PET-OMat-S (machine-learned potential) gives trigonal Ga2Mn3VC2 (space group P3m1) a VRH shear modulus G of 96.93 GPa, a Hill-averaged Young's modulus of 241.6 GPa, an elastic modulus C11 of 280.6 GPa, an elastic modulus C12 of 86.74 GPa, an elastic modulus C13 of 106.5 GPa and an elastic modulus C33 of 267.7 GPa.
PET-MAD-S 1.6 (machine-learned potential) predicts that tetragonal ordered ZrHfSi0.25Ge0.75 (space group I4mm) has a cell volume per atom of 20.0 Å^3/atom.
SevenNet-0 (machine-learned potential) gives 1T-platinum ditelluride ((0001) biaxial strain, ε = -1.6%) a cell volume per atom of 28.3 Å^3/atom. Experimentally, unstrained PtTe2 (P-3m1) has a volume of 24.43 Å³/atom (diffraction).
r2SCAN meta-GGA gives scheelite-type HfSiO4 (space group I41/a) a cell length a of 4.720 Å, a lattice constant c of 10.46 Å, a crystal density of 7.712 g/cm^3, a mean nearest-neighbor separation of 1.730 Å, a minimum distance from Si to its nearest neighbors of 1.649 Å and a longest Si bond length in the first coordination shell of 1.649 Å. Experimentally, it has a = 4.719, c = 10.433 Å (scheelite type) and a density of 7.76 g/cm³ (scheelite type).